Simulation summary

Compound & Symmetry & System & Functional & Remark & V/N [Å³/atom] & measured \\
\hline
orthorhombic perovskite TiMgO₃ & Pnma, no. 62 & - & mBEEF & - & 9.8 & TiMgO3 (R-3): volume = 10.26 Å³/atom (diffraction) \\
manganese aluminum titanium oxide MnAl₂TiO₆ & R3, no. 146 & +0.5% isotropic strain within the (0001) plane & rigid-ion Morse (force field) & not the ground state & 9.7 & - \\
Sr3In2O6 & I4/mmm & +1.5% biaxial strain in the (001) plane & MACE-MPA-0 (machine-learned potential) & - & 16.7 & - \\
barium strontium mercury germanide BaSrHgGe & F4̄3m, no. 216 & - & PBEsol & - & 30.7 & - \\
CoPd₂ intermetallic & Immm, no. 71 & all spins aligned parallel & BEEF-vdW & - & 14.4 & - \\
W2Mo2Se3Te5 & Cm & at 4 GPa & rev-vdW-DF2 & - & 21.9 & - \\
Pt₂S₂SeTe & P1, no. 1 & Cm site ordering, fraction of unlike pairs = 54% & rev-vdW-DF2 & - & 20.4 & - \\
zinc indium sulfide Zn₂In₂S₅ & R3m, no. 160 & -2.25% isotropic strain within the (112̄0) plane & r2SCAN+D3(BJ) & - & 21.2 & unstrained Zn2In2S5 (R3m): volume = 22.00 Å³/atom (diffraction) \\
CH3N3O2Se & P-1 & +1.6% biaxial strain in the (010) plane & HSE06+D3 & - & 12.3 & - \\
manganese iron gallium nitride Mn₆FeGaN₂ & Fm3̄m, no. 225 & - & MACE-MPA-0 (machine-learned potential) & - & 10.6 & - \\
CrNi₇ intermetallic & P4/mmm, no. 123 & - & r²SCAN & doubtful & 10.8 & - \\
Ba5SrTi4O14 & Amm2 & at 1.5 GPa & r²SCAN & - & 13.9 & - \\